DFT results

crystal	space group	system	observed	theory	remark	volume [Å³ per atom]
Rb4ZnCdPbSn	Cm	-	-	r2SCAN meta-GGA	-	41.3
Cs2SnCl2At2	I4/mmm	at 1 GPa	-	DFT (PBEsol)	-	39.8
HfSn2Te6	C2/m	under uniaxial strain of -1% in the [001] direction	-	r²SCAN+D3(BJ)	-	32.1
AgSi2Sb2As	Cc	-	-	DFT (PBEsol)	-	25.9
rock-salt NbC	-	+1.6% (110) biaxial strain	unstrained NbC (Fm-3m): volume 11.16 Å³/atom (diffraction)	MS-PBEl	-	11.4
PbSn2Mg2Te5	I4mm	-	-	DFT (PBEsol)	-	29.8
Sn2Ge2SSe3	I4/mmm	-	-	GAM	-	27.0
Ta2V3Rh	R-3m	-	-	OFR2	-	14.8
Ta5Al	C2/m	at 9 GPa	-	HISS	-	17.0
Al2PSb	I-42d	under uniaxial strain of -1.6% in the [100] direction	-	HSE06 hybrid DFT	-	24.3
As2S3	P21/m	-	As2S3 (P21/c): volume 23.38 Å³/atom (diffraction)	r²SCAN+D4	-	22.2
HfRu3N4	C2/m	-	-	PET-MAD-S 1.6 (machine-learned potential)	-	10.3
YCoGe	P63/mmc	-	-	MACE-MPA-0 (machine-learned potential)	-	18.3
Mg6GeO8	Fm-3m	-0.8% (001) biaxial strain	-	r2SCAN meta-GGA	-	9.7
RbKNaSb	P-3m1	-	-	r2SCAN meta-GGA	-	39.5
Cu2Ge	Pnma	-	-	DFT-LDA	-	12.6
cyclododecasulfur (S)	-	+3% (001) biaxial strain	unstrained S (Pnnm): volume 26.05 Å³/atom (diffraction)	rev-vdW-DF2	-	26.5
ScAgZnAl	F-43m	-	-	HSE06 hybrid DFT	-	17.2
HgMg3STe3	R3m	-	-	r2SCAN meta-GGA	-	31.2
Al4Si2SeS	I-42m	-	-	HSE06 hybrid DFT	-	22.5
CuGaSnSe4	I-4	-1% (001) biaxial strain	-	HSE06 hybrid DFT	-	25.1
CuAgSi4As6	Cm	-	-	SevenNet-0 (machine-learned potential)	-	22.0
SmTeF	P4/nmm	-	-	SevenNet-l3i5 (machine-learned potential)	-	22.1
Sr4ZnCdSi4O2S12	P-4	-	-	HSE06 hybrid DFT	-	23.1
C9H4Cl3IO	P-1	pressure: 6 GPa	C9H4Cl3IO (P-1) at ambient pressure: volume 15.76 Å³/atom (296 K, diffraction)	r²SCAN+D3(BJ)	-	11.8
Ir3Co	I4/mmm	under uniaxial strain of -2% in the [001] direction	-	MACE-MPA-0 (machine-learned potential)	-	13.6
NaAuI6	P-1	-	-	DFT (PBEsol)	-	41.3
SrFe2Se4	I4/m	-	-	r2SCAN meta-GGA	doubtful	24.7
Zr3Ni4Ge2Si2	Immm	-	-	DFT (PBEsol)	-	14.3
C6H6	Pbca	-	volume 10.30 Å³/atom (150 K, diffraction)	rVV10	-	9.3
Ba3La6CoCu2	P-31m	33% unlike-species pairs, P-31m ordering	-	MACE-MPA-0 (machine-learned potential)	-	38.3
chalcopyrite CdSnP2	-	+1.5% (001) biaxial strain	-	HSE06 hybrid DFT	-	25.8